Simulation summary

Crystal	Symmetry	System	Method	Remark	Result	experiment
Si-terminated 3C-SiC(111) surface fully functionalized with CN and CH3 in a 2:1 ratio	-	-	VASP (PBE)	-	grafting energy 0.455 eV per site; ionisation potential I_p 8.97 eV; E_vac − E_CBM 7.62 eV	-
half-Heusler MnNiSb(1 1 0)	-	-	learned potential, on a structure that it relaxed and DFT didn't	-	E_ads(C) (MLIP relaxation and energy) 2.96 eV; E_ads(O) (MLIP relaxation and energy) -0.15 eV; carbon adsorption energy minus oxygen adsorption energy with structures relaxed and evaluated by a machine-learning potential 3.10 eV	-
ClCrO	Pmmn	transition: Curie	r2SCAN+U+rVV10 fit to orders, Monte Carlo	-	T_C (energy-mapping method) 55 K	-
Zr2Ga3	Fdd2	-	DFT-r2SCAN	-	formation enthalpy -0.69 eV per atom	-
ThP2	P21/m	-	r2SCAN+rVV10	-	V/N 22.1 A^3/atom	-
cation-first Al3InP3As/Si2Ge5Sn interface with Si2Ge5Sn under −1.6% strain	-	-	HSE06 with PBE spin-orbit shift and PBE potential alignment	positive if it keeps its carrier in the second material	valence-band discontinuity ΔE_V 1.51 eV	-
BiO4P	I4_1/a	-	DD-r2SCANH with spin-orbit coupling	-	calculated energy band gap 4.93 eV	BiO4P (P21/c): band gap 3.87 eV (powder, diffuse reflectance)
Bi2O4Zn	Pbcn	-	r2SCAN+D4	-	formation enthalpy -1.33 eV per atom	-
Cl6HoNaRb2	I4/m	-	r2SCAN+rVV10	-	mass per unit volume 3.32 g/cm³; formation energy with respect to competing phases -14 meV/atom	-
F6LaPbTl	Cmcm	-	DFT-r2SCAN	-	V/N 18.0 A^3/atom	-
EuThF6	P-6m2	U: 5, valence: 2	r2SCAN+U, with Eu²⁺ and U = 5 eV	-	position of the highest occupied 4f level (r2SCAN+U) 4.6 eV; position of the lowest unoccupied 4f level (r2SCAN+U) 15.4 eV	-
B2C3Ce3	Cmmm	-	r2SCAN+rVV10	-	V/N 14.5 A^3/atom	-
ThCr2Si2-type Co2P2Sm	-	-	DFT-r2SCAN	-	mass per unit volume 7.69 g/cm³; formation energy with respect to competing phases -16 meV/atom; electronic density of states at the Fermi level N(E_F) 0.32 per eV per atom	-
Ge4O12ThZn2	R-3	-	DFT-r2SCAN	-	mass per unit volume 6.80 g/cm³; formation energy with respect to competing phases 19 meV/atom; cohesive energy (E_coh) 5.23 eV per atom	-
Cu2O:N (N_N = 10^18 cm⁻³, T_growth = 700 °C, anion share = 1)	-	-	our DFT code (r2SCAN)	in holes, at the solubility limit	log₁₀ of the upper limit on doping in cm⁻³ 19.39	-
AlGdO3 perovskite	-	-	DFT-r2SCAN	-	maximum local magnetic moment 6.86 μB; magnetisation μ_0M 0.00 T; energy of the lowest non-ferromagnetic order relative to the ferromagnetic state -2 meV per magnetic atom	ordered moment 6.1 μB (for Gd, below 0.83 of the Néel temperature, neutron diffraction)
Br2ClK2Na5O2	I4/mmm	-	DFT-r2SCAN	-	mass per unit volume 2.64 g/cm³; cohesive energy (E_coh) 3.06 eV per atom	-
Hf2N3Nb	P-6m2	-	DFT-r2SCAN	-	formation enthalpy -1.52 eV per atom	-
β-WB	Cmcm	(010) surface	RPBE	-	DFT-RPBE adsorption energy E_ads of N -0.89 eV; DFT-RPBE adsorption energy E_ads of O -0.39 eV; RPBE adsorption energy difference E_ads(N) − E_ads(O) -0.49 eV	-
GaSb, doped with 10^19.62 cm⁻³ Be, grown at 400 °C with anion share 0.5	-	-	VASP (PBEsol)	-	log₁₀ of the valence-band hole concentration in cm⁻³ 19.62; log10 of the compensating charge density in e/cm³ 12.22; supersaturation expressed as a chemical potential difference -0.171 eV	-
CuNbMoS4	Pmm2	-	DFT-r2SCAN	-	formation enthalpy -0.92 eV per atom	-
C2Sn2Ti3	P-3m1	-	DFT-PBE	-	formation enthalpy -0.63 eV per atom	-
germanium alloyed with 30% silicon and grown at 400 °C with 10^19.4 gallium atoms per cubic centimeter	-	-	VASP (PBEsol with hybrid band edges)	-	log₁₀ of the valence-band hole concentration in cm⁻³ 19.40; thermal ionisation energy of the acceptor 0.0186 eV	-
AuLuSn(10-13)	P-6m2	-	r2SCAN+rVV10	-	E_surf 1.35 J/m²	-
Ba2Pd	Fm-3m	along: 1 0 0	r2SCAN+rVV10	-	ideal tensile strength 10.2 GPa; tensile strain at maximum stress 36 %	-
perovskite H3KMg	-	-	DFT-HSE06	-	calculated smallest direct gap 5.88 eV	-
Rb6Ba3P4S16	P-4	-	r2SCAN+rVV10	-	calculated energy band gap 2.91 eV	-
SiTeTh	P4/nmm	-	r2SCAN+D4	-	V/N 26.8 A^3/atom	-
Cl2Cr	C2/m	-	HSE06+D3	-	formation enthalpy -1.59 eV per atom	Cl2Cr (Pnnm): formation enthalpy -395 kJ/mol (standard enthalpy)
F6SiSr	R-3m	-	r2SCAN+U ΔSCF, scaled to measurement	-	position of the lowest-energy 4f-5d absorption band of Eu(II) 4.04 eV; photon energy of the Eu²⁺ 5d–4f luminescence 3.55 eV	-
As in Si(001) (Δμ_H = −0.3 eV)	-	-	our DFT code (r2SCAN)	-	γ_surf 0.628 J/m²; chemical potential Δμ at clearing -1.06 eV; mean value of the surface stress 0.588 N/m; distance in μ from phase coexistence 0.13 eV; segregation energy (E_segr) -1.03 eV	-
K2Ag2GeS4	Fddd	-	DFT-r2SCAN	-	V/N 25.0 A^3/atom	K2Ag2GeS4 (C2/c): volume 24.66 Å³/atom (diffraction)